Calculated properties

DFT-LDA predicts that an atomically thin sheet of Ge has an average in-plane Young's modulus of the sheet of 52.92 N/m.
PET-OMAD-S+D3(BJ) (machine-learned potential) predicts that GaAlN2 in P3m1 (P3m1 order with 50% unlike pairs) has a ΔE relative to the P3m1 ordered structure (17% unlike pairs) of 0.102 meV atom⁻¹.
DFT (PBEsol) predicts that Ti2AlC MAX phase in P63/mmc (at 3 GPa) has a DOS within ~0.2 eV of E_F of 0.334 states/eV per atom.
DFT (PBEsol) gives LaScP in I4/mmm a bulk modulus of 74 GPa.
DFT-LDA gives ZrSnS2Se2 in P3m1 (+1% uniaxial strain along [1-100]) (remark: doubtful: the gap is so narrow that the bands may be inverted) a direction-averaged hole mass m_h (harmonic mean) of 0.537 m_0.
LAK gives ZrGeO4 in P4/nbm, No. 125 (remark: doubtful) a direction-averaged hole mass m_h (harmonic mean) of 2.297 m_0.
DFT (PBE) gives Sc2MgCdAl2O8 in Pm (on the lattice of Sc2MgCdGa2O8) a conduction-band effective mass of 0.44 m_0.
DFT-LDA predicts that GaBiO2Te in I4mm, No. 107 (on the lattice of BiInO2Te) has a DOS within ~0.2 eV of E_F of 0.257 states/eV per atom.
DFT (PBE) gives ordered Zn0.5Hg0.5S0.5Se0.5 in P3m1, No. 156 a calculated bandgap energy of 0.18 eV.
GFN1-xTB (tight binding) gives WMo3S8 in Pmm2 (+1% biaxial strain in the (010) plane) (remark: doubtful: it relaxed to a cell whose proportions differ from the given one's by over 8%) a direction-averaged hole mass m_h (harmonic mean) of 0.900 m_0, a strain energy E_s of 2.150 meV atom⁻¹ and a mean biaxial stress (tension positive) of 1.935 GPa.
DFT-LDA predicts that Cd4S3Se in P3m1 (at 4 GPa) has a volume of 23.8 A^3/atom.
HSE06@PBE predicts that ReSSe in P-1, No. 2 (-2% biaxial strain in the (001) plane) has a calculated bandgap energy of 1.76 eV. Measurements on unstrained ReSSe (alloy, P-1) find an optical gap of 1.39 eV (exciton peak in optical absorption).
GLLB-SC gives AgYSTe in Pmm2, No. 25 (+2% biaxial strain in the (001) plane, other dimensions held) a conduction-band effective mass of 0.43 m_0.
GLLB-SC predicts that Hf2SnBaO6 in Pmm2, No. 25 (+1.6% biaxial strain in the (001) plane, other dimensions held) has a calculated bandgap energy of 5.02 eV.
DFT (PBEsol) gives FeBaF4 in Cmc21, No. 36 a calculated bandgap energy of 0.00 eV.
PET-MAD-S 1.6 (machine-learned potential) gives SnGeSi12 in R3m, No. 160 a Voigt–Reuss–Hill shear modulus of 49.53 GPa, an E_VRH of 123.4 GPa, an elastic stiffness coefficient c11 of 152.7 GPa, an elastic stiffness coefficient c12 of 48.13 GPa, an elastic stiffness coefficient c13 of 38.96 GPa and an elastic stiffness coefficient c33 of 169.4 GPa.
GFN1-xTB (tight binding) gives ordered Sn0.0625Ge0.0625Si0.875 in P-42m, No. 111 an elastic stiffness coefficient c44 of 51.37 GPa.
rSCAN predicts that NbVSiN in R3m, No. 160 (at 4.5 GPa) has a DOS within ~0.2 eV of E_F of 0.915 states/eV per atom and a mean Fermi velocity ⟨v_F⟩ of 3.037 10⁵ m/s.
DFT (PBE) predicts that Nb4TaZrN6 in P3m1, No. 156 has a DOS within ~0.4 eV of E_F of 0.246 states/eV per atom.
DFT (PBE) predicts that ordered Ga0.4Al0.6P in I-4m2, No. 119 (at 1.5 GPa) has a lowest optical-branch frequency at the BZ center (negative for an imaginary mode) of 85.46 cm-1, an average high-frequency dielectric constant of 9.000 and a long-wavelength index of refraction (isotropic average) of 3.000.
DFT (PBEsol) gives Li2AuGe in F-43m (at 3 GPa) a calculated bandgap energy of 0.00 eV.
DFT (r2SCAN) predicts that ordered Hf0.75Zr0.25O2 in P1, No. 1 (+1.5% biaxial strain in the (001) plane, other dimensions held) has an average nearest-neighbor distance of 2.072 angstrom, a shortest Hf–X distance (X in the first shell) of 2.038 angstrom and a longest center-to-vertex distance in the Hf coordination polyhedron of 2.296 angstrom.
PBE+U predicts that Ba2WCrO6 in I4/mmm has a largest single-site spin moment (m_max) of 3.670 μ_B.
DFT (PBEsol) predicts that CoNaCl3 in Cmcm, No. 63 (+1.6% biaxial strain in the (001) plane, other dimensions held) has an average nearest-neighbor distance of 2.495 angstrom, a shortest Na–X distance (X in the first shell) of 2.821 angstrom and a longest center-to-vertex distance in the Na coordination polyhedron of 3.086 angstrom.